Simulation summary

Zr₃SnTe₈ (space group P6₃mc, #186) was studied in HSEsol, where its density of states within about 0.4 eV of the Fermi level equals 0.296 states/eV per atom.
Within HISS, a neutral Hᵢ center in ordered CaGa₀.₅Al₀.₅ (space group Cmcm, #63) (32-atom cell) is found to have a density of states within about 0.4 eV of the Fermi level of 0.412 states/eV per atom.
An I_S center in Zr₂PS₂ (space group R3̄m, #166) (1 in 14) was studied in r2SCAN+D3(BJ), where its density of states within about 0.4 eV of the Fermi level equals 0.322 states/eV per atom.
Within DFT-PBEsol, BaCaZn (space group P4/mmm) is found to have a density of states within about 0.4 eV of the Fermi level of 0.910 states/eV per atom, a shear modulus (Hill average) of 13.59 GPa, a Young's modulus (Hill average) of 33.37 GPa, an elastic constant C11 of 43.07 GPa, an elastic constant C12 of 9.12 GPa and an elastic constant C13 of 12.93 GPa.
V₃MoMn₄ (space group Pmmm, #47) was studied in DFT-PBEsol, where its density of states within about 0.4 eV of the Fermi level equals 0.802 states/eV per atom.
Within DFT-r2SCAN, PdCuZn₂ (space group P4/mmm, #123) is found to have a density of states within about 0.4 eV of the Fermi level of 0.316 states/eV per atom.
In experiments on FeGe (P6/mmm), the ordered moment is 1.6 μB (single crystal, for Fe, 4.2 K, single-crystal neutron diffraction). Within HISS, kagome FeGe is found to have a density of states within about 0.4 eV of the Fermi level of 0.267 states/eV per atom, a spin polarisation near the Fermi level of 10.61 % and a largest spin moment on one atom of 2.733 μB.
Within DFT-HSE06, a neutral Vac_Hf center (7-fold site) in Hf₅Sn₄ (space group P6₃/mcm, #193) (36-atom cell) is found to have a density of states within about 0.4 eV of the Fermi level of 0.468 states/eV per atom.
Within DFT-HSE06, Ta₂RuCoSi₂ (space group R3̄m, #166) is found to have a density of states within about 0.4 eV of the Fermi level of 0.563 states/eV per atom.
A neutral Ti_Al center in Ti₅Ru₄Al (space group P4/mmm, #123) (40-atom cell) was studied in DFT-r2SCAN, where its density of states within about 0.4 eV of the Fermi level equals 0.426 states/eV per atom.
Within DFT-HSE06, Co substituting for Al in Cu2Sb-type MnAlGe (space group P4/nmm) (12.5% Co) is found to have a density of states within about 0.4 eV of the Fermi level of 0.259 states/eV per atom, a spin polarisation near the Fermi level of -10.83 %, a net spin moment of the cell of 30.55 μB and a largest spin moment on one atom of 3.877 μB.
NaLaCoWO₆ (space group P2₁/m, #11) was studied in DFT-PBEsol, where its density of states within about 0.4 eV of the Fermi level equals 0.334 states/eV per atom, its spin polarisation near the Fermi level equals -90.89 % and its largest spin moment on one atom equals 2.516 μB.